Task: estimate the r2SCAN result for LiNb₈O₁₀ (I4₁/amd).
Answer: volume 12 Å³/atom

Task: estimate the r2SCAN result for MnIr₂Al₃ (P3̄m1).
Answer: volume 14 Å³/atom

Task: estimate the r2SCAN result for YPtH (Cmcm).
Answer: volume 15 Å³/atom

Q: What does r2SCAN give for SrCu2P2 (I4/mmm)?
A: The volume is 17 Å³/atom.

Q: What does r2SCAN give for La3SbO3 (C2/c)?
A: The volume is 24 Å³/atom.
In experiments on La3SbO3 (C2/m), the volume is 22.02 Å³/atom (293 K, diffraction).

Task: estimate the r²SCAN0 result for Y₂W₃O₁₂ (yttrium tungstate) (P4₂/ncm).
Answer: volume 16 Å³/atom

Task: estimate the r²SCAN+U result for LaCuO3 (C2/c).
Answer: volume 14 Å³/atom
Experiment gives LaCuO3 (P4/mmm) a volume of 11.59 Å³/atom (diffraction).

Task: estimate the r2SCAN result for HfTiO (Cmmm).
Answer: volume 14 Å³/atom

Q: What does r2SCAN give for PbIn₈O₈ (Fm3̄m)?
A: The volume is 18 Å³/atom.

Q: What does r2SCAN give for PaAu2Sn (I4/mmm)?
A: The volume is 22 Å³/atom.

Q: What does r2SCAN give for NdLuSc2O6 (Pmc21)?
A: The volume is 12 Å³/atom.

Q: What does r²SCAN+U give for MgFe2PdO6 (Pna21)?
A: The volume is 11 Å³/atom.

Task: estimate the r2SCAN result for ZnSb₂ (I4₁/amd).
Answer: volume 30 Å³/atom

Q: What does rev-vdW-DF2 give for (As₂F₂)(AsCl₃)₆ (P1̄)?
A: The volume is 30 Å³/atom.

Q: What does r2SCAN give for c-hafnia?
A: The volume is 11 Å³/atom.
Experiment gives HfO2 (Fm-3m) a volume of 11.15 Å³/atom (diffraction).

Q: What does PBEsol give for WAl (P4/nmm)?
A: The volume is 15 Å³/atom.

Q: What does r2SCAN give for InTe (indium monotelluride) (P6₃/mmc)?
A: The volume is 38 Å³/atom.
In the lab, InTe (Fm-3m) shows a volume of 29.22 Å³/atom (diffraction).

Q: What does r²SCAN+D4 give for Y2ScC2 (P-3m1)?
A: The volume is 19 Å³/atom.

Q: What does r2SCAN give for Nb₄V₂B₆C₃ (C2/m)?
A: The volume is 10 Å³/atom.

Q: What does r2SCAN give for CsRbSnBrCl5 (Imm2)?
A: The volume is 32 Å³/atom.

Task: estimate the r2SCAN result for La₃Ni₃Si₇ (Amm2).
Answer: volume 18 Å³/atom

Q: What does r2SCAN give for Sr21La6O26 (Fm-3m)?
A: The volume is 17 Å³/atom.

Task: estimate the r2SCAN result for Ti₂InN MAX phase.
Answer: volume 14 Å³/atom

Task: estimate the r²SCAN+rVV10 result for ThRhPd₂ (Pmma) (ISPIN = 1).
Answer: volume 18 Å³/atom